First-principles data

rhombohedral ordered In₀.₄Ga₀.₆P₀.₂Sb₀.₈ [R3m], -3% (101̄0) biaxial strain
functional: WC
volume per atom: 28.7 Å³ per atom

rhombohedral ordered ZnGa₀.₅In₁.₅O₄ [R3̄m], -2.4% (0001) biaxial strain
functional: r2SCAN
volume per atom: 11.8 Å³ per atom

β-TaNO [P2₁/c], ε_[100] = +0.75%, uniaxial
functional: LDA
volume per atom: 10.5 Å³ per atom
experiment: unstrained TaNO (P21/c): volume 10.76 Å³/atom (diffraction)

In3GaTe2S2 [P3m1], +0.75% biaxial strain in the (0001) plane
functional: r2SCAN+D3(BJ)
volume per atom: 30.0 Å³ per atom

orthorhombic TaW₂MoP₄ [Pmm2]
functional: SevenNet-0 (machine-learned potential)
volume per atom: 14.9 Å³ per atom

tetragonal ordered Cd₀.₅Hg₀.₅I₂ [P4̄m2]
functional: PBE+D3(BJ)
volume per atom: 40.3 Å³ per atom

rhombohedral AgFeOSe [R3m]
functional: PET-OMat-S (machine-learned potential)
volume per atom: 16.0 Å³ per atom

tetragonal Cu₂Co₃Ni₃ [P4̄m2]
functional: PET-OMat-S (machine-learned potential)
volume per atom: 11.1 Å³ per atom

cubic ZnIn₂Se₄ [Fd3̄m]
functional: PBEsol
volume per atom: 24.4 Å³ per atom
experiment: ZnIn2Se4 (I-4): volume 26.60 Å³/atom (diffraction)

trigonal GaB₃N₂P₂ [P3m1]
functional: rev-vdW-DF2
volume per atom: 14.1 Å³ per atom

1H-CaAlSi [P6̄m2], +1.5% (0001) biaxial strain
functional: PBE+rVV10L
volume per atom: 22.6 Å³ per atom

monoclinic LiVOF₂ [C2/c]
functional: PBE+U
volume per atom: 11.4 Å³ per atom

tetragonal CaMnSe₃ [I4/m], -0.75% (110) biaxial strain
functional: PBE
remark: not the ground state
volume per atom: 22.2 Å³ per atom

InF3 [R-3c]
functional: optB88-vdW
volume per atom: 13.9 Å³ per atom
experiment: volume 15.19 Å³/atom (diffraction)

trigonal ordered W₀.₅Mo₀.₅Se₁.₅Te₀.₅ [P3m1], ε_[11̄00] = -3%, uniaxial
functional: SevenNet-l3i5+D3(BJ) (machine-learned potential)
volume per atom: 20.8 Å³ per atom

Cu2WS2Se2 [Fmm2]
functional: MACE-MPA-0+D3(BJ) (machine-learned potential)
volume per atom: 22.1 Å³ per atom

delta′-Ti₂N [I4₁/amd], +1.5% (001) biaxial strain
functional: PET-OMat-S (machine-learned potential)
volume per atom: 13.1 Å³ per atom
experiment: unstrained Ti2N (I41/amd): volume 12.58 Å³/atom (diffraction)

Bi2RuFeO6 [R3]
functional: PET-OMat-S (machine-learned potential)
volume per atom: 13.2 Å³ per atom

tetragonal KIn₂CSb [P4mm]
functional: PBE
volume per atom: 29.3 Å³ per atom

WC-type MoP, at 1.5 gigapascals
functional: PBE
volume per atom: 14.5 Å³ per atom
experiment: MoP (P-6m2) at ambient pressure: volume 14.35 Å³/atom (diffraction)

orthorhombic CoNiGeSi [Pmm2], -1.2% (010) biaxial strain
functional: PET-OMat-S (machine-learned potential)
remark: doubtful: it relaxed to a cell whose proportions differ from the given one's by over 8%
volume per atom: 12.2 Å³ per atom

trigonal Ba₃P₆N₈O₆ [P3̄]
functional: MACE-MPA-0 (machine-learned potential)
volume per atom: 13.4 Å³ per atom
experiment: volume 13.03 Å³/atom (297 K, diffraction)

cubic Hf₄CN₃ [Pm3̄m], +0.5% (001) biaxial strain
functional: r2SCAN
volume per atom: 11.8 Å³ per atom

cubic ZrO₂
functional: PBE
volume per atom: 11.2 Å³ per atom
experiment: volume 10.99 Å³/atom (diffraction)